## ZrMoN2 (P-6m2, #187)
DFT-PBE results
unit cell dimension a: 3.004 Å
D_calc: 8.090 g/cc
mean NN distance: 2.199 Å
minimum first-shell coordination distance d_min of N: 2.159 Å
longest N–X distance (X = first-shell neighbor): 2.570 Å

## MgHgIn4S8 (F-43m), +4.5% biaxial strain in the (110) plane, other dimensions held
GLLB-SC results
conduction-band effective mass: 0.11 m0

## NbMo3C2N2 (P3m1, #156)
DFT-PBE results
lowest q = 0 optical phonon frequency ν_opt (minus sign if imaginary): 133.4 cm-1

## CoPd5I2, sheet
DFT-PBEsol results
magnetic moment: 0.48 μ_B/atom

## chalcopyrite CdGeP2
DFT-PBE results
D_calc: 4.437 g/cc
mean NN distance: 2.418 Å
unit cell dimension a: 5.804 Å
unit-cell edge length c: 10.98 Å
average distance from the Cd site to its 4 nearest neighbors: 2.582 Å
experiment: density 4.48 g/cm³ (chalcopyrite), a = 5.741, c = 10.775 Å

## MnBi (P63/mmc, #194), biaxial ε∥ = -1.2%, (0001) plane
AM05 results
remark: doubtful
strain energy per atom: 1.878 meV/atom

## NbWS4 (Cm)
DFT-PBE results
density of electronic states g(E) within roughly 0.2 eV on either side of the Fermi level: 0.438 states/eV per atom

## TiVO3 (R-3, #148)
rSCAN results
remark: not the ground state
magnetic moment: 0.60 μ_B/atom

## ordered GeSe0.75Te0.25 (Pm, #6)
SCAN results
conduction-band effective mass: 0.28 m0

## HfSiO4 (Cmmm, #65), P = 3 GPa
DFT-PBEsol results
calculated minimum direct band gap: 1.811 eV

## ordered Sn0.5Ge2Si0.5N4 (Pm, #6), -2.4% strain applied along the [100] axis
DFT-PBEsol results
longest Ge–X distance (X = first-shell neighbor): 1.894 Å
mean lateral strain ε_lat: 0.623 %

## Y2NiCoO6 (P-6m2, #187)
MACE-MPA-0 (machine-learned potential) results
remark: not the ground state; without LO-TO splitting
highest-frequency Γ mode without LO–TO splitting: 726 cm-1